When a free-standing 2D crystal of Bi$_3$SbSeTe$_5$ is calculated with WC, the computed widest gap near the Fermi level is 0.756 eV and the computed gap between filled and empty levels is 0.756 eV. When a neutral vacant O site (4-fold site) in boehmite (HAlO$_2$) (Cmc2$_1$, orthorhombic) (simulation box of 32 atoms) is calculated with HSEsol, the computed widest gap near the Fermi level is 4.414 eV and the computed gap between filled and empty levels is 4.414 eV. We ran HSE06 on MoSe2 (P63/mmc) (under -2% of biaxial strain in the (0001) plane) and found that its computed widest gap near the Fermi level is 1.308 eV and its computed gap between filled and empty levels is 1.308 eV. As measured, MoSe2 (P63/mmc) has a band gap of 1.1 eV (n-type). We ran LDA on a neutral I vacancy in a sheet of Li4OI2 (28-atom cell) (remark: doubtful: the moment doesn't fit the electron count, so bands are partly filled on this k-mesh) and found that its computed widest gap near the Fermi level is 2.681 eV and its computed gap between filled and empty levels is 0.000 eV. We ran PBE on a Ga substitutional on Si in orthorhombic ordered Sn$_{0.5}$Si$_{0.5}$O$_2$ (C222$_1$, orthorhombic) (1 out of 4) and found that its computed widest gap near the Fermi level is 2.710 eV and its computed gap between filled and empty levels is 0.040 eV. When PbSb2O6-type SrSb$_2$O$_6$ (P$\bar{3}$1m, trigonal) is calculated with HSE06, the computed widest gap near the Fermi level is 4.343 eV and the computed gap between filled and empty levels is 4.343 eV. Measurements on it find a band gap of 5.0 eV (powder, optical). We ran HSE06@PBE on a neutral Se vacancy (site 2 of 2) in Zn3S2Se (P3m1) (36-atom cell) and found that its computed widest gap near the Fermi level is 2.489 eV and its computed gap between filled and empty levels is 2.489 eV. When a neutral Ga vacancy in AgCuGa2O4 (P-6m2) (32-atom cell) is calculated with PBE, the computed widest gap near the Fermi level is 0.882 eV and the computed gap between filled and empty levels is 0.000 eV. When MgZnO2 (Pmc21) is calculated with r2SCAN+rVV10, the computed widest gap near the Fermi level is 2.625 eV and the computed gap between filled and empty levels is 2.625 eV. In experiments on Mg0.5Zn0.5O (alloy), the band gap is 4.5 eV (film). When tetragonal SiC (I$\bar{4}$m2, tetragonal) (at a (001) biaxial strain of +0.5%) is calculated with PBE+D3, the computed widest gap near the Fermi level is 1.260 eV and the computed gap between filled and empty levels is 1.260 eV. Experiment gives unstrained SiC (6H, P63mc) a band gap of 3.0 eV (UV-Vis-NIR transmission). We ran SCAN on rhombohedral Mg$_2$PBr (R3m, rhombohedral) and found that its computed widest gap near the Fermi level is 0.853 eV and its computed gap between filled and empty levels is 0.853 eV. When trigonal Ga$_2$InAs$_3$ (P3m1, trigonal) is calculated with HSE03, the computed widest gap near the Fermi level is 0.464 eV and the computed gap between filled and empty levels is 0.464 eV. When a Sc substitutional on Ti in trigonal SnTiS$_4$ (P$\bar{3}$m1, trigonal) (1 out of 4) is calculated with PBE+D3(BJ), the computed widest gap near the Fermi level is 0.264 eV and the computed gap between filled and empty levels is 0.000 eV. We ran LDA on tetragonal TiPbO$_3$ (P4mm, tetragonal) and found that its computed widest gap near the Fermi level is 1.491 eV and its computed gap between filled and empty levels is 1.491 eV. We ran r2SCAN on rhombohedral ordered Ge$_{1.5}$Si$_{1.5}$N$_4$ (R3, rhombohedral) and found that its computed widest gap near the Fermi level is 3.650 eV and its computed gap between filled and empty levels is 3.650 eV. When a neutral As-on-P antisite in Al2AsP (P-4m2) (32-atom cell) is calculated with PBE, the computed widest gap near the Fermi level is 1.286 eV and the computed gap between filled and empty levels is 1.286 eV.